Computed values

[HSE06] MgZnO2 (P4/nmm), (100) surface, 7.5 Å film: computed smallest direct gap = 2.114 eV [experiment: MgZnO2 (alloy, P63mc): band gap = 4.5 eV (film)]
[PBEsol] P4N6O (Pnnm), (010) surface, 6.9 Å film: computed smallest direct gap = 2.493 eV
[HSE06] (001) SrCuS₂ surface (Cmcm), 4.5 Å slab: computed smallest direct gap = 1.271 eV
[HSEsol] beta-TaNO (P2₁/c): computed smallest direct gap = 3.272 eV [experiment: smallest direct gap = 2.67 eV (powder, optical)]
[HISS] HfPt₃S₈ (C2/m), free-standing 2D crystal, layer number N = 1: computed smallest direct gap = 2.534 eV, hole mass (harmonic mean over directions) = 0.813 m_e
[HSE06] RhGeTe (Pbca): computed smallest direct gap = 0.842 eV
[HSE12] (101) magnesium indium selenide surface (I4̄2m), 10.3 Å slab: computed smallest direct gap = 2.384 eV
[HSE03] (100) In₂Ga₃AsSb₄ surface (Imm2), 6.6 Å slab: computed smallest direct gap = 0.586 eV
[HSE12] (010) In₃Al₂P₄As surface (Imm2), 8.1 Å slab: computed smallest direct gap = 2.381 eV
[HISS] ilmenite-type magnesium metatitanate: computed smallest direct gap = 6.205 eV [experiment: band gap = 3.7 eV (geikielite)]
[HSE06+D3] Hf₂SnSe₆ (P3̄1m), free-standing 2D crystal, 3-layer: computed smallest direct gap = 1.299 eV
[r²SCAN+D3(BJ)-ATM] CuAl2Se3I (Cm), (010) surface, 7.8 Å film: computed smallest direct gap = 1.142 eV
[HISS] (112̄0) SrAuAs surface (P6₃/mmc), 6.7 Å slab: computed smallest direct gap = 0.453 eV
[r²SCAN+D3(BJ)] BiRhBr6 (C2), sheet, 2 layers: computed smallest direct gap = 1.758 eV
[HSE06] (010) In₂PSb surface (Cm), 6.6 Å slab: computed smallest direct gap = 1.228 eV
[LDA] (101̄0) In₅AlAs₆ surface (P31m), 19.1 Å slab: computed smallest direct gap = 0.450 eV